First-principles data

CdCoIrSi (space group P4mm), (110) slab, 6.0 Å film by optB88-vdW -> net magnetic moment 0.14 μB/atom
hexagonal iron telluride (space group P6₃/mmc), (11-20) slab, 8.0 Å film by rVV10 -> net magnetic moment 0.80 μB/atom
Fe₄MgLiO₈ (space group F-43m) by PBEsol (remark: not the ground state; doubtful: the run may have ended in a false, metastable or unconverged electronic or spin state) -> net magnetic moment 1.06 μB/atom
AlCoTi₄N₂ (space group P-6m2), (11-20) slab, 4.4 Å film by PBEsol -> net magnetic moment 0.06 μB/atom
manganese bismuth (space group P6₃/mmc), (10-10) slab, 7.3 Å film by PBEsol -> net magnetic moment 1.77 μB/atom
Ni₂Fe₃, (110)-oriented film, about 8 Å thick ({321} on the underlying cubic axes), with Mn for the outermost Fe by LDA -> net magnetic moment 1.89 μB/atom
PtCo, (11-20)-oriented film, about 8 Å thick ({110} on the underlying cubic axes), with Ir for the outermost Co by r²SCAN -> net magnetic moment 0.97 μB/atom
CrBr3 (space group R-3), sheet, 1 layer by LDA -> net magnetic moment 0.75 μB/atom
CoRh (space group R-3m), (10-10) slab, 4.5 Å film by PBEsol -> net magnetic moment 1.24 μB/atom
MnPBr (space group Pca2₁) by PBE (remark: not the ground state) -> net magnetic moment 0.34 μB/atom
TiCrCl6 (space group C2), sheet, 1 layer by LDA -> net magnetic moment 0.50 μB/atom
CoFe (space group Pm-3m), (110) slab, 5.9 Å film by PBEsol -> net magnetic moment 2.22 μB/atom
NiFe (space group P4mm) by RPBE -> net magnetic moment 1.63 μB/atom; vs experiment: Fe0.5Ni0.5 (alloy, Fm-3m): saturation moment per atom 1.65 μB (magnetisation)
TiCrO4 (space group Pmn21), (100) surface, 8.7 Å film by r²SCAN -> net magnetic moment 0.33 μB/atom
Ni₄Pt₃Fe₃Mn₂ (space group Pm) by LDA -> net magnetic moment 1.28 μB/atom
face-centered cubic cobalt, (111) slab, 10.1 Å film by PBE -> net magnetic moment 1.67 μB/atom